First-principles data

Calculations on cubic boron arsenide (F-43m) with PBEsol yield a volume of 14 Å³/atom. As measured, it has a volume of 13.63 Å³/atom (diffraction).
With PET-OMAD-S (machine-learned potential), we obtain for InAl2As3 (Imm2) a volume of 25 Å³/atom.